crystal, symmetry, measured, method, formation energy [eV per atom]
magnesium rhodium silicide Mg2Rh3Si, Cmmm, -, r2SCAN, -0.77
cobalt rhodium iridium arsenide Co23Rh24IrAs24, Pm, -, r2SCAN, -0.24
LiPr2(CN2)2F3, C2/c, -, r2SCAN+rVV10, -2.11
silver zirconium telluride Ag8ZrTe6, R-3, -, r2SCAN+rVV10, -0.26
lead mercury titanium oxide Pb7HgTi8O24, P4mm, -, B3LYP, -2.47
GdN, Fm-3m, formation enthalpy = -1.72 eV/atom (rock salt), r2SCAN+rVV10, -1.86
indium zirconium nitride InZr6N4, Cmcm, -, r2SCAN, -1.46
La-Pd-Zn compound LaPd2Zn9, I41/amd, -, r2SCAN, -0.42
CsCl-type MgAg, -, "formation enthalpy = -36.9 kJ/mol, or -0.1912 eV/atom (273 K, tin solution calorimetry)", r2SCAN, -0.21
hafnium ruthenium antimonide HfRuSb, F-43m, -, r2SCAN, -0.60
uranium platinum boride UPt3B, P4mm, -, r2SCAN, -0.78
Y-Au-Sn compound Y2Au2Sn, P42/mnm, -, r2SCAN+rVV10, -0.93
tantalum nickel telluride TaNiTe5, Cmcm, -, r2SCAN+rVV10, -0.33
Tb-Pt-Ga compound Tb4PtGa12, Im-3m, -, r2SCAN, -0.69
FeAsS, P21/c, -, r2SCANh, -0.23
iron gallium tin fluoride FeGa8Sn7F40, C2, -, r2SCAN, -2.67